First-principles data

Crystal; Space group; System; Method; Remark; Result; measured
Li2MgGeTe4; I-4; +2% biaxial strain in the (001) plane; CHGNet 0.3.0 (machine-learned potential); -; "energy difference ΔE with respect to the unstrained lattice 0.742 meV atom⁻¹; average in-plane stress (σxx + σyy)/2 (tensile > 0) 0.190 GPa"; -
ordered Hf2Te0.25Se0.25S0.5; Imm2, #44; -; PBEsol; -; compression modulus 129 GPa; -
ScZn2Al; P4/mmm, #123; -; PBEsol; -; intrinsic resistivity at 300 K 14.6 uOhm cm; -
ordered Mg0.5Zn0.5S0.75Te0.25; Amm2, #38; -1.2% axial strain in the [010] direction; PBEsol; doubtful; "average electronic part of the relative permittivity 5.730; directionally averaged long-wavelength refractive index 2.394"; -
ordered Cd0.375Hg0.625S0.75Se0.25; P3m1, #156; -; HLE17; -; conduction-band effective mass 0.08 m_0; -
MnMgC2O6; R-3, #148; -; PBEsol; -; lowest zone-centre optic mode frequency (negative when imaginary) 171.0 cm⁻¹; -
RbBaSrO6I; R3, #146; -; r²SCAN; -; conduction-band effective mass 0.56 m_0; -
AgCaCoH6; F-43m, #216; -; LDA; -; static dielectric constant κ 11.6; -
ordered Ge0.5Si3.5C; R3m, #160; -1% (0001) biaxial strain; PBEsol; without LO-TO splitting; highest-frequency Γ mode without LO–TO splitting 743 cm⁻¹; -
NbCd2; P6/mmm, #191; -; WC; -; V/N 19.0 Å³/atom; -
MnP-type NiSi; Pnma; +1% uniaxial strain along [100]; HSE06; -; lowest zone-centre optic mode frequency (negative when imaginary) 159.1 cm⁻¹; -
Cs2GeCl2I2; I4/mmm, #139; -; PBEsol; -; lowest zone-centre optic mode frequency (negative when imaginary) -113.8 cm⁻¹; -
BaZn2AlGe; Imm2, #44; -; LDA; -; E_f -0.37 eV/atom; -
hcp Pb; P63/mmc, #194; starting from hexagonal close packing; PET-OMAD-S (machine-learned potential); -; V/N 30.0 Å³/atom; volume = 29.31 Å³/atom (diffraction)
Li2Al; Cmmm, #65; -; r2SCAN+rVV10; -; density of states within about 0.2 eV of the Fermi energy 0.258 states/eV per atom; -
Nb3Pd; Pm-3n, #223; -; PBEsol; -; "density of states within about 0.4 eV of the Fermi energy 1.106 states/eV per atom; modulus of rigidity (Hill average) 76.10 GPa; Hill-averaged Young's modulus 202.9 GPa; C11 367.8 GPa; C12 120.0 GPa; C44 54.30 GPa"; -